Computed values

At the DFT-PBEsol level, IrNi3Zr2 (R-3m) shows a bulk modulus of 209 GPa.
When Mg2O4Sn (Fd-3m) is measured, the density is 4.74 g/cm³. According to DFT-r2SCAN, Mg2O4Sn (Pbam) has a density of 4.948 g/cm³, a mean distance to the nearest neighbour of 2.029 Å, a lattice constant a of 5.148 Å, a lattice constant b of 9.828 Å, a lattice constant c of 3.069 Å and a mean distance from the Mg site to its 6 nearest neighbours of 2.141 Å.
According to PET-MAD-S 1.6+D3(BJ) (machine-learned potential), CsCuNa2O2 (I4/mmm) has a shear modulus (Hill average) of 8.51 GPa, a Young's modulus (Hill average) of 23.91 GPa, an elastic constant C11 of 66.34 GPa, an elastic constant C12 of 30.64 GPa, an elastic constant C13 of 32.18 GPa and an elastic constant C33 of 56.60 GPa.
At the PET-MAD-S 1.6 (machine-learned potential) level, GeIn2MgN4 (I-42m) shows an energy of formation of -0.40 eV per atom.
According to DFT-r2SCAN, Al2GeP2Si (Cm) has a highest zone-centre vibration of the computed cell of 446.5 cm⁻¹ and an energy of mixing from AlSiP and AlGeP in the R3m structure of 17.81 meV/atom.
Experiment gives unstrained Mn3Si (Fm-3m) an ordered moment of 0.19 μB (single crystal, for Mn, single-crystal neutron diffraction). At the DFT-PBEsol level, Mn3Si (Fm-3m) (-2.4% uniaxial strain along [001]) (remark: doubtful) shows a density of states within about 0.2 eV of the Fermi level of 1.030 states/eV per atom, a mean Fermi velocity of 1.745 10⁵ m/s, a spin polarisation near the Fermi level of 69.10 %, a largest spin moment on one atom of 2.160 μB, an energy relative to the unstrained cell of 3.985 meV/atom and a uniaxial stress, positive in tension of -4.761 GPa.
According to DFT-HSE06, CaC2-type BaO2 has a theoretical band gap of 3.85 eV.
According to vdW-DF, BaBrPSr (R3m) has a theoretical smallest direct gap of 1.919 eV.
As measured, InS (Pnnm) has a volume of 23.29 Å³/atom (diffraction). At the r2SCAN+D3(BJ) level, InS (C2/m) shows a volume of 26.2 Å³ per atom.
At the r2SCAN+D3(BJ) level, Mg2Se5Zn3 (R3m) (remark: doubtful: it includes the strain energy of another functional's geometry) shows an energy of formation of -1.07 eV per atom.
According to HLE16, NiO6SSr (P312) has a mean electron mass of 2.88 electron masses.
At the HISS+SOC level, BiO8SbSc2 (Immm) shows a mean electron mass of 0.37 electron masses.
Measurements on unstrained BaSi2 (Pnma) find a volume of 29.03 Å³/atom (diffraction). At the DFT-PBEsol level, orthorhombic BaSi2 (Pnma) (-0.8% biaxial strain in the (010) plane) shows a volume of 27.4 Å³ per atom.
At the DFT-PBEsol level, AuCsO2 (C2/m) (remark: doubtful: two programs disagree under PBEsol) shows a mean electron mass of 0.96 electron masses.
According to r2SCAN+D4, Ca2IO6Rb (R-3) has a theoretical band gap of 3.46 eV.
According to DFT-r2SCAN, AsBeHMg (P3m1) (in the MgBePH lattice) has a density of states within about 0.2 eV of the Fermi level of 0.038 states/eV per atom.
At the r2SCAN+rVV10 level, Hg3MgNiRh (C2/m) (under 12 GPa) shows a density of states within about 0.2 eV of the Fermi level of 0.387 states/eV per atom.
At the SevenNet-0 (machine-learned potential) level, LuInSe2 (Amm2) (remark: doubtful: it relaxed to a cell whose proportions differ from the given one's by over 8%) shows an energy of formation of -1.03 eV per atom.
According to PET-OMat-S (machine-learned potential), AlInTe2 (I4/mcm) has a volume of 31.8 Å³ per atom.
At the DFT-HSE06 level, AlAs5GaIn2Sb (Cm) (+4.5% uniaxial strain parallel to [001]) shows a theoretical band gap of 0.59 eV.
According to DFT-r2SCAN, InNi4Sc (Cmmm) has a lowest optical phonon at the zone centre (negative if imaginary) of 39.94 cm⁻¹.
According to DFT-HSE06, InMg2NbO6 (R3) has an energy of formation of -2.51 eV per atom.
According to DFT-PBEsol, BrClILi3 (Cc) has a lowest optical phonon at the zone centre (negative if imaginary) of 34.11 cm⁻¹, a mean electronic relative permittivity of 2.969 and a long-wavelength refractive index (mean over directions) of 1.723.
At the DFT-PBEsol level, InHBr (Immm) shows a static permittivity of 22.4.
According to HSE12s, AuPdTi2 (Fm-3m) (in the Sc2PdAu lattice) has a theoretical band gap of 0.00 eV.
According to BLYP, O6SrW2 (C2/m) (ε_biax = -1.5% in the (001) plane, all other strains zero) has an energy relative to the unstrained cell of 6.330 meV/atom and a mean in-plane stress, positive in tension of -4.708 GPa.
At the DFT (LDA) level, AuNi2Pt3 (P4/mmm) (remark: doubtful) shows an energy of formation of -0.02 eV per atom.
At the DFT-PBEsol level, SrLa2TiO6 (C2/m) shows a mean electron mass of 1.41 electron masses.
According to DFT-r2SCAN, Al2Au2LaZn (P-3m1) has a density of states within about 0.2 eV of the Fermi level of 0.475 states/eV per atom, a Drude plasma energy (mean over directions) of 5.092 eV, a Drude plasma energy (in the basal plane) of 5.691 eV, a Drude plasma energy (along c) of 3.609 eV, a resistivity times mean free path, ρλ (mean over directions) of 12.78 10⁻¹⁶ Ω m² and a resistivity times mean free path, ρλ (in the basal plane) of 10.78 10⁻¹⁶ Ω m².
At the DFT-r2SCAN level, In2Sr (Imma) shows a volume of 29.9 Å³ per atom.
At the DFT-PBEsol level, Ag2Ni3Y (P6/mmm) (remark: without LO-TO splitting) shows a top optical phonon of 281 cm⁻¹.
According to DFT-PBEsol, BaCaMo2O8 (I-4) has a mean electronic relative permittivity of 3.856, a long-wavelength refractive index (mean over directions) of 1.964 and a birefringence (extraordinary less ordinary index) of -0.001.